Computed values

## Bi₂Te₃ (bismuth telluride) (Fd3̄m, No. 227)
r²SCAN+rVV10 results
bulk modulus: 6 GPa
experiment: Bi2Te3 (alpha, rhombohedral tetradymite, R-3m): bulk modulus = 32.5 GPa

## GaCs₂BTe₅ (P1̄, No. 2)
r²SCAN+rVV10 results
shear modulus: 8 GPa
Young's modulus: 20 GPa